{"compound": "LaB5C", "space_group": "P4mm, #99", "method": "PBE", "density of states at the Fermi energy [states/eV per atom]": 0.209}
{"compound": "CoNi4Si10", "space_group": "I4/m, #87", "method": "rSCAN", "remark": "doubtful: it includes the strain energy of another functional's geometry", "formation energy [eV/atom]": -0.37}
{"compound": "Pd2Ag7Cu3Sn4", "space_group": "Pm", "method": "PBEsol", "unit-cell edge length a [angstrom]": 5.756, "b lattice parameter [angstrom]": 4.595, "cell length c [angstrom]": 10.10, "mass density [g/cm³]": 10.16, "average distance from each atom to its closest neighbor [angstrom]": 2.767, "∠(a, c) of the conventional cell [degrees]": 90.29}
{"compound": "Al3As2Sb", "space_group": "Imm2, #44", "system": "uniaxially strained by +2% along [010]", "method": "MACE-MPA-0 (machine-learned potential)", "lowest zone-center optical phonon frequency (negative if imaginary) [cm⁻¹]": 79.25}
{"compound": "CrTaC2", "space_group": "P4/mmm, #123", "method": "PBE", "second-order elastic constant C12 [GPa]": 178.3, "second-order elastic constant C13 [GPa]": 100.5, "second-order elastic constant C33 [GPa]": 611.3, "second-order elastic constant C44 [GPa]": 144.9, "maximum site-projected spin moment [μ_B]": 2.232, "Poisson's ratio ν_H in the Hill approximation": 0.224}
{"compound": "GeSi5", "space_group": "P3m1, #156", "system": "external pressure of 1 GPa", "method": "GFN1-xTB (tight binding)", "lowest zone-center optical phonon frequency (negative if imaginary) [cm⁻¹]": 50.88}
{"compound": "rocksalt NaBr", "system": "biaxially strained by +2.4% in the (001) plane", "method": "PET-OMat-S+D3(BJ) (machine-learned potential)", "remark": "without LO-TO splitting", "maximum zone-center phonon frequency (no LO-TO splitting) [cm⁻¹]": 159, "expt.": "NaBr (Fm-3m): highest zone-centre phonon = 135 cm⁻¹ (film, far-infrared transmission)"}
{"compound": "MoSeTe", "space_group": "P-6m2, #187", "system": "biaxially strained by -4.5% in the (0001) plane", "method": "rVV10", "volume per atom [Å3/atom]": 22.3}
{"compound": "CdCl2-type CoCl2", "space_group": "R-3m", "system": "-0.8% uniaxial strain along [11-20]", "method": "rVV10", "net magnetization [μB/atom]": 1.00}
{"compound": "Mn3B3C", "space_group": "P63/mmc", "method": "PBE", "unit-cell edge length a [angstrom]": 3.457, "cell length c [angstrom]": 14.34}
{"compound": "GaS", "space_group": "P63mc, #186", "method": "PBE+D3(BJ)", "volume per atom [Å3/atom]": 21.7, "expt.": "GaS (P63/mmc): volume = 21.57 Å³/atom (diffraction)"}
{"compound": "WMoS3Te", "space_group": "P3m1, #156", "method": "PBE+D3(BJ)", "volume per atom [Å3/atom]": 18.9}
{"compound": "SnSe", "space_group": "P42/mmc, #131", "system": "fixed PtSe cell", "method": "PBEsol", "mean Fermi speed [10⁵ m/s]": 6.604, "second-order elastic constant C11 [GPa]": 74.91, "second-order elastic constant C12 [GPa]": 183.7, "second-order elastic constant C13 [GPa]": 219.2, "second-order elastic constant C33 [GPa]": 308.9, "second-order elastic constant C44 [GPa]": -88.12}
{"compound": "Ga4SbAs3", "space_group": "P-43m", "system": "on the lattice of In4SbAs3", "method": "GFN1-xTB (tight binding)", "longitudinal acoustic velocity (polycrystalline average) [km/s]": 3.394, "transverse wave speed c_T in a polycrystalline solid [km/s]": 2.097, "Debye temperature (elastic) [K]": 222.2}
{"compound": "HfSnS4", "space_group": "Imma, #74", "system": "biaxially strained by -1.5% in the (010) plane", "method": "PBE", "ΔE vs. the undeformed cell [meV atom⁻¹]": 3.112, "⟨σ_∥⟩ (tension positive) [GPa]": -1.362}
{"compound": "thortveitite-type Cd2As2O7", "system": "uniaxially strained by -3.6% along [001]", "method": "HSE06@PBE", "calculated direct band gap [eV]": 3.892}